Within SevenNet-0 (machine-learned potential), tetragonal Mo4Ru3Co in #139 is found to have a formation energy of -0.04 eV per atom.

Within HSE06+D3, triclinic C14H12Br4 in #2 (P = 1.5 GPa) is found to have a lattice constant a of 6.456 Å, a lattice constant b of 6.925 Å, a lattice constant c of 8.619 Å, a density of 2.439 g/cm³, a mean distance to the nearest neighbour of 1.262 Å and a shortest distance from H to its first shell of neighbours of 1.083 Å. In experiments on C14H12Br4 (P-1), a = 6.614, b = 7.177, c = 8.776 Å (single crystal, 100 K, single-crystal X-ray diffraction, on the paper's own axes).

monoclinic CuS in #15 was studied in DFT (r2SCAN), where its bulk modulus equals 54 GPa.

TaV3Cu2 in P-1 was studied in PET-OMAD-S (machine-learned potential), where its transverse speed of sound in a polycrystal equals 2.317 km/s and its elastic Debye temperature equals 328.5 K.